Simulation summary

## HgCd2Te3 in P3m1, neutral Cd vacancy
r2SCAN+rVV10 results
net moment change per monovacancy (ΔM_vac): 0.00 μB

## Pb7MgTi8O24 in Pm-3m
HSE06 results
calculated energy band gap: 2.7 eV

## Mg2GaSbN4 in Pmn21
r2SCAN results
atomic volume: 13 A^3/atom

## BaIrIn2 in Cmcm
r2SCAN results
atomic volume: 26 A^3/atom
experiment: volume 25.71 Å³/atom (diffraction)

## WNi4 in I4/m
r2SCAN results
E_f: -0.1 eV atom⁻¹

## Co3B in Pnma, (121) slab
r2SCAN results
γ_surf: 2.6 J m-2

## Ti3O5 in C2/m
r2SCAN results
largest local moment: 0.23 μB
Js: 0.00 T
abs(P(EF)): 0.00 %
E(lowest non-FM order) − E(FM): -4 meV per magnetic atom

## Lu2IrIn in Fm-3m, (100) slab
r2SCAN results
work function φ: 3.3 eV

## CaB2C2 in I4/mcm, (101) slab
HSE06, as a correction to r2SCAN+rVV10 results
HSE06-calculated ionization energy (IE): 4.60 eV
E_vac − EC (HSE06): 3.64 eV

## HfZr2N in Cmc21
LDA results
calculated energy band gap: 0.0 eV

## Ba8Bi5Te in I-4
r2SCAN+rVV10 results
E_f: -1.3 eV atom⁻¹

## ThCoC2 in Amm2
r2SCAN results
calculated energy band gap: 0.0 eV
experiment: band gap 0 eV (a metal, no gap)

## AgZnGaSe3 in C2221
r2SCAN results
volumetric mass density: 5.51 g/cm3
formation energy with respect to competing phases: 13 meV per atom
cohesive energy: 3.09 eV atom⁻¹

## Ni(NO3)2·2H2O in P21/c, (100) slab
r2SCAN+U+rVV10 results
VBM depth below vacuum: 7.5 eV

## InGaN2 in Pmc21
r2SCAN results
hydrogenic donor ionization energy ED: 10.7 meV
orbit radius of a donor electron in the hydrogenic model: 57.5 angstrom
static dielectric constant for point-charge screening: 11.7

## CuGeAsS in R3m
r2SCAN results
volumetric mass density: 5.03 g/cm3
formation energy with respect to competing phases: -18 meV per atom
cohesive energy: 3.65 eV atom⁻¹

## CrTi2O6 in P-1
r2SCAN+U results
atomic volume: 11 A^3/atom

## NaHgPO4 in Cmcm
HSE06 results
calculated energy band gap: 3.3 eV

## Y2MgTe4 in Fd-3m
the study of doping limits (r2SCAN+rVV10, against HSE06's band edges) results
depth of the n-type pinning level below the bottom of the conduction band: -0.75 eV
p-type dopability limit above the valence band edge: 0.01 eV
min(n-type doping limit below CBM, p-type doping limit above VBM): -0.75 eV

## Ho3GaO6 in Cmc21
r2SCAN results
high-frequency dielectric constant ε∞ (r2SCAN): 3.87

## Ca3ZnMnO6 in R-3c, (11-20) slab
r2SCAN+rVV10 results
electron affinity at the semilocal level: 1.17 eV
ionization potential (semilocal DFT): 4.17 eV

## FeZr32Te31 in Cm
r2SCAN results
E_f: -0.9 eV atom⁻¹

## HfZrN2 in R-3m, Br(i)
r2SCAN results
remark: with one N atom pushed out of its site
partial atomic volume of a single added Br atom: 29.1 Å³

## KSr2Si4O10F in P-1, (-111) slab
r2SCAN results
γ_surf: 1.0 J m-2